Computed values

Crystal, Space group, Case, Theory, Remark, Result, observed
Cd₄Cu₂S₅O, C2/m, P = 10 GPa, DFT (PBEsol), -, density of electronic states g(E) within roughly 0.4 eV on either side of the Fermi level 0.266 states/eV per atom, -
manganese germanide MnGe, P6/mmm, opposite spins on successive (0001) layers, DFT (PBEsol), -, density of electronic states g(E) within roughly 0.4 eV on either side of the Fermi level 0.896 states/eV per atom; highest spin moment of any atom 1.807 Bohr magnetons; energy relative to the FM-initialized state 21.42 meV per Mn atom, "MnGe (P213): ordered moment 1.81 μB (for Mn, in a model of a helix of constant moment, at 1.8 K, by neutron diffraction, on a powder)"
zirconium niobium vanadium nitride ZrNb₂VN₄, P2/m, in the ferromagnetic phase, optB88-vdW, -, density of electronic states g(E) within roughly 0.4 eV on either side of the Fermi level 0.563 states/eV per atom; spin polarization around the Fermi energy 24.71 %; highest spin moment of any atom 1.342 Bohr magnetons, -
FeIr7, Fm-3m, -, DFT (r2SCAN), -, density of electronic states g(E) within roughly 0.4 eV on either side of the Fermi level 0.849 states/eV per atom; highest spin moment of any atom 3.388 Bohr magnetons, -
cesium rubidium silver bromide CsRbAg₂Br₆, P4/mmm, "P4/mmm configuration, 67% heteroatomic pairs", DFT (PBEsol), -, density of electronic states g(E) within roughly 0.4 eV on either side of the Fermi level 0.260 states/eV per atom; energy per atom referenced to the I4̄m2 atomic arrangement -0.531 meV atom⁻¹, -
hafnium zirconium nickel germanide HfZr₂Ni₄Ge₄, Immm, uniaxially strained by -0.5% along [100], DFT (PBEsol), -, density of electronic states g(E) within roughly 0.4 eV on either side of the Fermi level 0.436 states/eV per atom; strain energy 0.255 meV atom⁻¹; uniaxial tensile stress (negative in compression) -1.136 GPa, -
AgSb₂F₁₂, P1̄, -1.6% (001) biaxial strain, rVV10, "doubtful: the average over energy may be far from the value at the Fermi level itself, and can even change the other way", density of electronic states g(E) within roughly 0.4 eV on either side of the Fermi level 0.264 states/eV per atom, -
Ta₂MoWSi₂C₆, Cm, +1.2% (001) biaxial strain, hybrid DFT (HSE06), -, density of electronic states g(E) within roughly 0.4 eV on either side of the Fermi level 0.266 states/eV per atom; strain energy 4.254 meV atom⁻¹; mean in-plane stress (negative in compression) 4.552 GPa, -
Mo3NbSe8, P-6m2, -, DFT-LDA, -, density of electronic states g(E) within roughly 0.4 eV on either side of the Fermi level 0.236 states/eV per atom, -
W5Se8Te2, P3m1, -, r2SCAN+rVV10, -, density of electronic states g(E) within roughly 0.4 eV on either side of the Fermi level 0.411 states/eV per atom, -
θ-Al2Cu, I4/mcm, -, OFR2, -, density of electronic states g(E) within roughly 0.4 eV on either side of the Fermi level 0.336 states/eV per atom, -
Ni6Pd2Sn3Sb, Pmm2, -, hybrid DFT (HSE06), -, density of electronic states g(E) within roughly 0.4 eV on either side of the Fermi level 0.432 states/eV per atom, -
tantalum cobalt telluride TaCoTe₂, P2₁/c, P = 6 GPa, r2SCAN+D3(BJ), -, density of electronic states g(E) within roughly 0.4 eV on either side of the Fermi level 0.679 states/eV per atom, -
FeMg₅Cd intermetallic, Ama2, -, DFT (PBEsol), not the ground state, density of electronic states g(E) within roughly 0.4 eV on either side of the Fermi level 0.714 states/eV per atom; spin polarization around the Fermi energy -46.06 %; highest spin moment of any atom 2.062 Bohr magnetons, -
Y₃Sc₂SiTe₅, C2/m, +0.8% (010) biaxial strain, DFT-LDA, -, density of electronic states g(E) within roughly 0.4 eV on either side of the Fermi level 0.323 states/eV per atom, -
Sc₄TiMnCu₆ intermetallic, P3̄m1, -, DFT (PBEsol), -, density of electronic states g(E) within roughly 0.4 eV on either side of the Fermi level 0.979 states/eV per atom; spin polarization around the Fermi energy -13.53 %; highest spin moment of any atom 2.633 Bohr magnetons, -